Ba2ScTaO6 (P4/mmm, no. 123), (001)-plane biaxial strain: -3.6%, cell clamped out of plane
functional: PBE
energy relative to the unstrained cell: 51.64 meV/atom
mean in-plane stress, positive in tension: -17.31 GPa

ordered GaP0.25As0.75 (Cm, no. 8)
functional: HSE06+D3(BJ)
theoretical band gap: 1.35 eV
lab value: GaP0.25As0.75 (alloy, F-43m): band gap 1.72 eV (film, photoluminescence)

MgZnO2 (Pmc21)
functional: PBE
volume: 12.3 Å³ per atom

CuAu-type LiBi, +1.6% [100] uniaxial strain
functional: PBEsol
remark: doubtful: the k-mesh, or the interpolation on it, may be too coarse; without LO-TO splitting
top optical phonon: 269 cm⁻¹

CdMnAsCl (R3m, no. 160)
functional: PET-OMat-S (machine-learned potential)
remark: not the ground state
energy of formation: -0.30 eV per atom

Fe2Ni3 (R-3m, no. 166), under biaxial strain of +0.75% in the (0001) plane
functional: PBEsol
strain normal to the (0001) plane: -0.421 %

Ga2SiO5 (Pnma, no. 62), under biaxial strain of -3% in the (010) plane
functional: PBE
longest distance from Ga to its first shell of neighbours: 2.006 Å
strain normal to the (010) plane: 2.012 %

Mg4Zn3O7 (R3m), +0.5% biaxial strain in the (0001) plane
functional: PET-OMat-S+D3(BJ) (machine-learned potential)
energy relative to the unstrained cell: 0.497 meV/atom
mean in-plane stress, positive in tension: 1.685 GPa